First-principles data

| crystal | symmetry | system | method | remark | result | experimental value |
|---|---|---|---|---|---|---|
| GaBP2 | R3m | - | DFT-PBE | - | density 3.680 g/cm³; mean distance to the nearest neighbour 2.100 Å; lattice constant a 3.547 Å; lattice constant c 35.42 Å; mean distance from the Ga site to its 4 nearest neighbours 2.288 Å | - |
| TiMoNb2Co8 | P3m1 | - | DFT-PBEsol | - | density of states within about 0.4 eV of the Fermi level 1.506 states/eV per atom; spin polarisation near the Fermi level -3.93 %; largest spin moment on one atom 0.579 μB | - |
| skutterudite iridium triantimonide | - | uniaxial strain ε = -1.6% along [111] | PBE0@PBE | doubtful: the smearing may have much effect on the result | calculated band gap 1.14 eV | - |
| gallium monophosphide (GaP) | - | - | PBE+D3(BJ) | - | bulk modulus 83 GPa | bulk modulus 88 GPa (zincblende) |
| ruthenium monoaluminide (RuAl) | Pm-3m | in the unit cell of CoAl | SevenNet-0 (machine-learned potential) | - | longitudinal speed of sound in a polycrystal 7.267 km/s; transverse speed of sound in a polycrystal 2.082 km/s; elastic Debye temperature 311.9 K | - |
| As2Br2MnV | Pm | P = 1 GPa | DFT-PBEsol | - | density of states within about 0.2 eV of the Fermi level 0.499 states/eV per atom; spin polarisation near the Fermi level -8.24 %; largest spin moment on one atom 2.797 μB | - |
| HfSeTe | - | ultrathin sheet | PET-OMat-S (machine-learned potential) | - | mean in-plane Young's modulus of the sheet 44.03 N/m | - |
| Zn2ZrGeO6 | R3 | - | rigid-ion Morse (force field) | - | elastic constant C44 110.7 GPa | - |
| gallium mononitride (GaN) | - | +3.6% biaxial strain in (0001), no Poisson relaxation | DFT-PBE | - | mean distance to the nearest neighbour 1.999 Å; shortest distance from Ga to its first shell of neighbours 1.999 Å; longest distance from Ga to its first shell of neighbours 2.024 Å | - |
| bismuth iron oxide (BiFeO3) | R3m | - | DFT-r2SCAN | - | largest spin moment on one atom 4.151 μB | BiFeO3 (R3c): ordered moment 3.8 μB (for Fe, approximate) |
| NiSi8Ti7 | Cm | (100) in-plane biaxial strain of -0.8% | DFT-PBEsol | - | longest distance from Si to its first shell of neighbours 2.774 Å; strain normal to the (100) plane 0.632 % | - |
| KAlF4 | Cmmm | - | DFT-PBEsol | - | mean electron effective mass 0.57 m_e | - |
| Ag2As2Sr | I4/mmm | - | DFT-PBE | - | formation energy -0.46 eV/atom | - |
| I-aurous bromide | - | (110) in-plane biaxial strain of +1% | PET-OMat-S+D3(BJ) (machine-learned potential) | - | energy relative to the unstrained cell 0.223 meV/atom; mean in-plane stress, positive in tension 0.125 GPa | - |
| Ga3Nd | Pm-3m | (001) in-plane biaxial strain of -0.8% | WC | - | net magnetic moment 0.00 μB/atom | - |
| antimony tritelluride (Sb2Te3) | R-3m | P = 1.5 GPa | CHGNet 0.3.0+D3(BJ) (machine-learned potential) | without LO-TO splitting | highest zone-center phonon frequency 131 cm-1 | Sb2Te3 (R-3m) at ambient pressure: highest zone-centre phonon 166.4 cm⁻¹ (Raman) |